HSE06+D3 run on gamma-GaSe (space group R3m), +2% uniaxial strain along [1-100] finished: lattice constant c = 24.32 Å, density = 4.899 g/cm³, mean distance to the nearest neighbour = 2.455 Å, shortest distance from Ga to its first shell of neighbours = 2.449 Å, longest distance from Ga to its first shell of neighbours = 2.477 Å, mean transverse strain = -0.766 % [experimental value: unstrained GaSe (3-layer polytype, R3m): a = 3.755, c = 23.92 Å; unstrained GaSe (hexagonal, layered): density 5.03 g/cm³]
r2SCAN run on PdIn2 (space group I4/mcm), -0.8% biaxial strain in the (100) plane finished: lattice constant c = 5.657 Å, density = 9.139 g/cm³, mean distance to the nearest neighbour = 2.825 Å, shortest distance from In to its first shell of neighbours = 2.825 Å, longest distance from In to its first shell of neighbours = 3.591 Å, strain normal to the (100) plane = 0.889 %
r2SCAN run on magnesium tin nitride (MgSnN2) (space group I-42d), under uniaxial strain of +2% in the [100] direction finished: lattice constant c = 9.491 Å, density = 5.068 g/cm³, mean distance to the nearest neighbour = 2.083 Å, shortest distance from N to its first shell of neighbours = 2.078 Å, longest distance from N to its first shell of neighbours = 2.099 Å, mean transverse strain = -0.733 %
HSE06 run on Al3B2As5 (space group R3m), +2.4% biaxial strain in the (10-10) plane finished: lattice constant c = 48.05 Å, density = 4.006 g/cm³, mean distance to the nearest neighbour = 2.258 Å, shortest distance from B to its first shell of neighbours = 2.093 Å, longest distance from B to its first shell of neighbours = 2.303 Å, strain normal to the (10-10) plane = -1.215 %
r2SCAN+D3(BJ) run on LiSeO3F (space group C2/m) (remark: doubtful: two programs disagree under rVV10) finished: lattice constant c = 4.720 Å
HSE06 run on La2Mn2O3Te2 (space group I4/mmm), biaxial ε∥ = -0.8%, (100) plane finished: lattice constant c = 20.61 Å, density = 6.396 g/cm³, mean distance to the nearest neighbour = 2.410 Å, shortest distance from La to its first shell of neighbours = 2.380 Å, longest distance from La to its first shell of neighbours = 2.401 Å, strain normal to the (100) plane = 0.588 %
r2SCAN run on Pb3SnO6 (space group R-3), +1% uniaxial strain along [11-20] finished: lattice constant c = 14.17 Å, density = 9.605 g/cm³, mean distance to the nearest neighbour = 2.175 Å, shortest distance from Sn to its first shell of neighbours = 2.069 Å, longest distance from Sn to its first shell of neighbours = 2.074 Å, mean transverse strain = -0.319 %
HSE06 run on BCu2GaS4 (space group I-4), under uniaxial strain of +3% in the [100] direction finished: lattice constant c = 9.697 Å, density = 4.186 g/cm³, mean distance to the nearest neighbour = 2.083 Å, shortest distance from Ga to its first shell of neighbours = 2.289 Å, longest distance from Ga to its first shell of neighbours = 2.294 Å, mean transverse strain = -0.984 %
r2SCAN run on famatinite (Cu3S4Sb), under uniaxial strain of -2% in the [100] direction finished: lattice constant c = 10.83 Å, density = 4.744 g/cm³, mean distance to the nearest neighbour = 2.303 Å, shortest distance from Cu to its first shell of neighbours = 2.283 Å, longest distance from Cu to its first shell of neighbours = 2.293 Å, mean transverse strain = 0.785 % [experimental value: unstrained Cu3S4Sb (famatinite, I-42m): a = 5.38, c = 10.76 Å, density 4.687 g/cm³ (299 K, X-ray density)]
r2SCAN+D3(BJ) run on CuSnO3 (space group Pmma) (remark: doubtful: two programs disagree under rVV10) finished: lattice constant c = 4.961 Å
r2SCAN run on HgInPTe (space group R3m), -1.5% biaxial strain in the (10-10) plane finished: lattice constant c = 21.75 Å, density = 6.650 g/cm³, mean distance to the nearest neighbour = 2.585 Å, shortest distance from P to its first shell of neighbours = 2.469 Å, longest distance from P to its first shell of neighbours = 2.613 Å, strain normal to the (10-10) plane = 1.367 %
PBEsol run on Al2NP (space group P-4m2), under uniaxial strain of -2.4% in the [100] direction finished: lattice constant c = 4.955 Å, density = 2.805 g/cm³, mean distance to the nearest neighbour = 2.048 Å, shortest distance from Al to its first shell of neighbours = 1.961 Å, longest distance from Al to its first shell of neighbours = 1.982 Å, mean transverse strain = 0.819 %
HSE06 run on chalcopyrite silver indium telluride, biaxial ε∥ = -0.8%, (100) plane finished: lattice constant c = 12.72 Å, density = 5.832 g/cm³, mean distance to the nearest neighbour = 2.806 Å, shortest distance from In to its first shell of neighbours = 2.807 Å, longest distance from In to its first shell of neighbours = 2.808 Å, strain normal to the (100) plane = 1.032 % [experimental value: unstrained AgInTe2 (chalcopyrite, I-42d): a = 6.43, c = 12.59 Å, density 6.05 g/cm³ (298 K)]
r2SCAN run on kotulskite (palladium monotelluride), under uniaxial strain of +2.4% in the [1-100] direction finished: lattice constant c = 5.715 Å, density = 8.901 g/cm³, mean distance to the nearest neighbour = 2.796 Å, shortest distance from Pd to its first shell of neighbours = 2.796 Å, longest distance from Pd to its first shell of neighbours = 2.857 Å, mean transverse strain = -0.970 % [experimental value: unstrained PdTe (NiAs-type hexagonal, P63/mmc): a = 4.152, c = 5.671 Å (powder X-ray diffraction); unstrained PdTe (kotulskite, nickeline type, P63/mmc): density 9.18 g/cm³]
r2SCAN run on calcium magnesium selenide (CaMgSe2) (space group P4/mmm), biaxial ε∥ = -1%, (100) plane finished: lattice constant c = 5.679 Å, density = 3.973 g/cm³, mean distance to the nearest neighbour = 2.839 Å, shortest distance from Ca to its first shell of neighbours = 2.839 Å, longest distance from Ca to its first shell of neighbours = 2.861 Å, strain normal to the (100) plane = 0.604 %
r2SCAN run on intermetallic TiLi (space group P4/nmm) (remark: doubtful) finished: lattice constant c = 9.331 Å, mean distance from the Li site to its 12 nearest neighbours = 3.067 Å
r2SCAN run on hcp gold, under uniaxial strain of +0.5% in the [11-20] direction (remark: doubtful: the k-mesh, or the interpolation on it, may be too coarse) finished: lattice constant c = 4.866 Å, mean transverse strain = -0.177 % [experimental value: unstrained Au (P63/mmc): a = 2.9, c = 4.88 Å (diffraction)]
r2SCAN run on beryllium zinc telluride (BeZn3Te4) (space group P-4m2), biaxial ε∥ = +2.4%, (100) plane finished: lattice constant c = 12.34 Å, density = 5.311 g/cm³, mean distance to the nearest neighbour = 2.604 Å, shortest distance from Te to its first shell of neighbours = 2.510 Å, longest distance from Te to its first shell of neighbours = 2.681 Å, strain normal to the (100) plane = -1.370 %
r2SCAN run on aluminium phosphide (AlP) (space group P4_2/mnm), biaxial ε∥ = -1.5%, (100) plane finished: lattice constant c = 3.840 Å, density = 2.271 g/cm³, mean distance to the nearest neighbour = 2.340 Å, shortest distance from Al to its first shell of neighbours = 2.340 Å, longest distance from Al to its first shell of neighbours = 2.387 Å, strain normal to the (100) plane = 1.595 % [experimental value: unstrained AlP (F-43m): density 2.42 g/cm³]
HSE06 run on kesterite CZGS (space group I-4), biaxial ε∥ = -3%, (110) plane finished: lattice constant c = 10.24 Å, density = 4.476 g/cm³, mean distance to the nearest neighbour = 2.248 Å, shortest distance from Zn to its first shell of neighbours = 2.308 Å, longest distance from Zn to its first shell of neighbours = 2.320 Å, strain normal to the (110) plane = 2.428 % [experimental value: unstrained Cu2ZnGeS4 (I-4): a = 5.342, c = 10.51 Å (X-ray diffraction); unstrained Cu2ZnGeS4 (wurtz-stannite, Pmn21): density 4.346 g/cm³ (300 K, X-ray)]
r2SCAN run on HKRb2Te (space group P4/mmm), under uniaxial strain of +2% in the [100] direction finished: lattice constant c = 5.428 Å, density = 3.283 g/cm³, mean distance to the nearest neighbour = 2.986 Å, shortest distance from H to its first shell of neighbours = 2.714 Å, longest distance from H to its first shell of neighbours = 2.838 Å, mean transverse strain = -0.248 %
HSE06 run on CaMg5As4 (space group P-3m1), -4.5% biaxial strain in the (10-10) plane finished: lattice constant c = 13.22 Å, density = 3.641 g/cm³, mean distance to the nearest neighbour = 2.646 Å, shortest distance from Ca to its first shell of neighbours = 2.955 Å, longest distance from Ca to its first shell of neighbours = 3.089 Å, strain normal to the (10-10) plane = 3.583 %
HSE06 run on As4Ga2SiZn (space group I-42m), biaxial ε∥ = +2%, (100) plane finished: lattice constant c = 11.37 Å, density = 4.848 g/cm³, mean distance to the nearest neighbour = 2.420 Å, shortest distance from Si to its first shell of neighbours = 2.385 Å, longest distance from Si to its first shell of neighbours = 2.385 Å, strain normal to the (100) plane = -1.733 %
r2SCAN run on rutile-type iridium dioxide, under uniaxial strain of +2% in the [100] direction finished: lattice constant c = 3.158 Å, density = 11.67 g/cm³, mean distance to the nearest neighbour = 1.962 Å, shortest distance from Ir to its first shell of neighbours = 1.962 Å, longest distance from Ir to its first shell of neighbours = 1.994 Å, mean transverse strain = -0.864 % [experimental value: unstrained IrO2 (P42/mnm): density 11.7 g/cm³; unstrained IrO2 (rutile, P42/mnm): a = 4.49, c = 3.14 Å]
rVV10 run on AsHg3P3Sb2 (space group Cm) (remark: doubtful) finished: lattice constant c = 7.573 Å
r2SCAN run on F6Rb3Sb (space group R3) (remark: doubtful: two programs disagree under PBEsol) finished: lattice constant c = 15.27 Å
r2SCAN run on kesterite Cu2ZnSnSe4 (space group I-4), +1% biaxial strain in the (100) plane finished: lattice constant c = 11.50 Å, density = 5.592 g/cm³, mean distance to the nearest neighbour = 2.446 Å, shortest distance from Sn to its first shell of neighbours = 2.589 Å, longest distance from Sn to its first shell of neighbours = 2.590 Å, strain normal to the (100) plane = -1.242 % [experimental value: unstrained Cu2ZnSnSe4 (tetragonal, I-4): density 5.689 g/cm³; unstrained Cu2ZnSnSe4 (I-4): a = 5.694, c = 11.353 Å (300 K, powder XRD)]
r2SCAN run on InCu2Sn4 (space group R-3m), -2% biaxial strain in the (11-20) plane finished: lattice constant c = 27.34 Å, density = 7.535 g/cm³, mean distance to the nearest neighbour = 2.720 Å, shortest distance from In to its first shell of neighbours = 2.732 Å, longest distance from In to its first shell of neighbours = 3.100 Å, strain normal to the (11-20) plane = 2.313 %
r2SCAN run on α-titanium, under uniaxial strain of +0.5% in the [11-20] direction finished: lattice constant c = 4.629 Å, density = 4.585 g/cm³, mean distance to the nearest neighbour = 2.869 Å, shortest distance from Ti to its first shell of neighbours = 2.869 Å, longest distance from Ti to its first shell of neighbours = 2.951 Å, mean transverse strain = -0.148 % [experimental value: unstrained Ti (P63/mmc): density 4.5 g/cm³ (wire); unstrained Ti (hcp, P63/mmc): a = 2.95, c = 4.67 Å]
r2SCAN run on Mg2Cd3Te5 (space group I-4m2), +0.8% uniaxial strain along [100] finished: lattice constant c = 32.27 Å, density = 4.893 g/cm³, mean distance to the nearest neighbour = 2.816 Å, shortest distance from Cd to its first shell of neighbours = 2.838 Å, longest distance from Cd to its first shell of neighbours = 2.846 Å, mean transverse strain = -0.274 %
PBEsol run on vanadium lead oxide (VPbO2) (space group R-3m), under uniaxial strain of +1% in the [11-20] direction finished: lattice constant c = 20.69 Å, density = 8.465 g/cm³, mean distance to the nearest neighbour = 2.134 Å, shortest distance from Pb to its first shell of neighbours = 2.491 Å, longest distance from Pb to its first shell of neighbours = 2.491 Å, mean transverse strain = -0.519 %
r2SCAN run on BaB2PbO6 (space group R-3), +3% biaxial strain in the (10-10) plane finished: lattice constant c = 18.75 Å, density = 5.405 g/cm³, mean distance to the nearest neighbour = 1.593 Å, shortest distance from Ba to its first shell of neighbours = 2.730 Å, longest distance from Ba to its first shell of neighbours = 2.779 Å, strain normal to the (10-10) plane = -2.490 %